Computed values

1. BaLi₂SiO₄ (I-42m, tetragonal), -2% (100) biaxial strain: B3PW91 theoretical energy band gap 6.80 eV
2. HfLi₂F₆ (P-31m, trigonal), at p = 9 GPa: GW (G0W0@HSE06) theoretical energy band gap 12.73 eV
3. Ge4SSe2Te (R3m): HSE06 theoretical energy band gap 0.56 eV
4. RuZrTi₂N₄ (P-6m2, hexagonal), lattice parameters set to Ti₂MoRuN₄ values: r2SCAN theoretical energy band gap 0.00 eV
5. SnBi₂SrO₆ (R3, rhombohedral), -2.4% (10-10) biaxial strain: PBEsol (remark: doubtful: the cells may differ in a second way, such as a distortion that only some of them made, so their differences needn't come from the stated change) theoretical energy band gap 2.82 eV
6. GaIn₄Ti₅ (P4/mmm, tetragonal), under uniaxial strain of +1.5% in the [110] direction: LDA theoretical energy band gap 0.00 eV
7. Pb₄S₃Te (Amm2, orthorhombic): M06-HF theoretical energy band gap 5.47 eV
8. Al₅Cu₃Ag₂ (Cm, monoclinic), -1.6% (100) biaxial strain: LDA theoretical energy band gap 0.00 eV
9. NaNCO (R3m, rhombohedral), at p = 8 GPa: GW (G0W0@PBE) theoretical energy band gap 7.81 eV
10. SnMg₄Se₅ (R-3m, rhombohedral): r2SCAN0 theoretical energy band gap 2.27 eV
11. NaTaI6 (C2/m), +1% biaxial strain in the (010) plane: r2SCANh theoretical energy band gap 1.80 eV
12. C₄H₅IN₂O (P-1, triclinic), at p = 4 GPa: HSE06+D3(BJ) theoretical energy band gap 4.42 eV
13. Ni₂Pt₂GeSi (P4mm, tetragonal): r2SCAN-L theoretical energy band gap 0.00 eV
14. B₂PAs (I-42d, tetragonal), under uniaxial strain of -0.8% in the [001] direction: GFN1-xTB (tight binding) theoretical energy band gap 1.50 eV
15. La2Pt2O7 (Fd-3m): HSE06 theoretical energy band gap 2.54 eV
16. Al₄Au₃ZnMg₂Sr₂ (Cm, monoclinic): MS-B86bl theoretical energy band gap 0.00 eV
17. La₂Te₂S (R-3m, rhombohedral): PBE0-1/3 theoretical energy band gap 2.81 eV
18. La2AgAuO4 (P-1), +1% uniaxial strain along [010]: SCAN theoretical energy band gap 2.09 eV
19. PbCd3S3Se (R3m), at 4 GPa: HSE06 theoretical energy band gap 1.99 eV
20. B1 ScN, (110) in-plane biaxial strain of +1.5%, no out-of-plane cell relaxation: LDA theoretical energy band gap 0.00 eV; vs experiment: unstrained ScN (Fm-3m): band gap = 0.9 eV
21. PbTe (P63mc): r2SCAN+rVV10 (remark: doubtful: the gap is so narrow that the bands may be crossed or inverted) theoretical energy band gap 0.11 eV; vs experiment: PbTe (phase not stated): band gap = 0.31 eV (300 K, at L point)
22. Te₃As₄ (R-3m, rhombohedral), -2.4% (0001) biaxial strain: HSE06+D3(BJ) theoretical energy band gap 0.00 eV
23. Sn₈TeSe₇ (Cm, monoclinic), lattice parameters set to Sn₈TeS₇ values: HSE06 theoretical energy band gap 0.52 eV
24. Bi₂Se₂Te (Pm, monoclinic): HSE06+D3(BJ) theoretical energy band gap 0.62 eV; vs experiment: Bi2Se2Te (alloy, R-3m): band gap = 0.25 eV (ARPES at 10-80 K)